{"compound": "strontium zinc oxide", "space_group": "R-3m, no. 166", "method": "SCAN+rVV10", "atomic volume [Å3/atom]": 18.6, "experimental value": "SrZnO2 (Pnma): volume 13.90 Å³/atom (diffraction)"}
{"compound": "GaIn3Se3S", "space_group": "Cm, no. 8", "system": "at 4 GPa", "method": "r²SCAN+D3(BJ)", "remark": "without LO-TO splitting", "top zone-centre optical mode [cm⁻¹]": 307}